Within r2SCAN, SrAg2Br4 (I4/mmm) (remark: without LO-TO splitting) is found to have a maximum zone-center phonon frequency (no LO-TO splitting) of 179 1/cm.
KLiZnS<sub>2</sub> (I-4m2) was studied in DD-r2SCANH with spin-orbit coupling, where its calculated band gap equals 4.66 eV.
Within r2SCAN, Mg<sub>3</sub>Ga<sub>2</sub>N<sub>4</sub> (P-3m1) is found to have a crystal density of 4.32 g/cm^3, an energy relative to competing phases of 131 meV atom⁻¹ and a cohesive energy of 4.00 eV/atom.
Within vdW-DF-cx, ThBi<sub>2</sub>Te (Cmcm) is found to have an enthalpy of formation of -0.68 eV/atom.
Pb(SCN)2 (C2/c) was studied in r2SCAN, where its ε<sub>inf</sub> equals 5.14.
Within r2SCAN, Li<sub>2</sub>Ti<sub>4</sub>N<sub>5</sub> (P-3m1) is found to have an average volume per atom of 9.1 Å3/atom.
Pt5InP (P4/mmm) was studied in PBEsol, where its bulk resistivity at room temperature equals 15.9 μΩ cm.
Within r2SCAN, Ag<sub>3</sub>AuBr<sub>4</sub> (P-42m) is found to have a m*<sub>DOS</sub>,e of 0.24 m₀, a lightest principal electron mass of 0.23 m₀, a heaviest principal electron mass of 0.29 m₀, an energy separation to the next conduction band at the CBM of 3.09 eV, a hole density-of-states effective mass of 1.99 m₀ and a m<sub>h</sub>* along the lightest direction of 1.12 m₀.
Within r2SCAN, from the Fermi surface, Mn<sub>2</sub>GaAl (I4/mmm) is found to have a ⟨ω<sub>p</sub>⟩ of 3.77 eV.
YIr<sub>3</sub>Be<sub>2</sub> (P6/mmm) was studied in a learned potential, which relaxed it where DFT didn't, where its volume from machine-learning force field relaxation without DFT refinement equals 14.21 Å3/atom, its E<sub>form</sub> (relaxed and evaluated with an ML potential) equals -0.682 eV/atom and its energy above the hull after geometry optimization with a machine-learning force field alone equals 31 meV atom⁻¹.
Within r2SCAN, AgPt3O6 (Cmmm) is found to have an average volume per atom of 11.7 Å3/atom.
Fe<sub>5</sub>Co<sub>4</sub>Si<sub>3</sub> (P3m1) was studied in r2SCAN, where its max. atomic moment equals 2.94 μ_B, its magnetization equals 1.44 T, its magnitude of the spin polarisation P at the Fermi energy equals 80 % and its E(lowest non-FM order) − E(FM) equals 47 meV per magnetic atom.
Within HSE06, Sr<sub>5</sub>Ca<sub>3</sub>Si<sub>4</sub> (Pm) is found to have a calculated band gap of 0.83 eV.
Within r2SCAN+rVV10, K<sub>2</sub>Ge<sub>2</sub>Se<sub>5</sub> (C2/c) is found to have an average volume per atom of 30.3 Å3/atom. In the lab, K2Ge2Se5 (P21/m) shows a volume of 32.08 Å³/atom (diffraction).
Within r2SCAN+rVV10, CsTlO (F-43m) is found to have an enthalpy of formation of -1.05 eV/atom.
MoO2F2 (Cmcm) was studied in r2SCAN+rVV10, where its highest Γ-point phonon frequency without LO–TO splitting equals 904 1/cm, its wavenumber of the most intense Raman band in the 120–400 cm⁻¹ region equals 353 1/cm, its scattering efficiency S of the strongest band at Raman shifts from 120 to 400 cm⁻¹ equals 157.4 10⁻⁹ per cm and steradian, its differential Raman cross-section per unit volume summed over all non-LO lines between 120 and 400 cm⁻¹ equals 452.0 10⁻⁹ per cm and steradian and its peak area of the strongest Raman mode in the 120–400 cm⁻¹ region normalized to the area of the entire spectrum equals 4 %.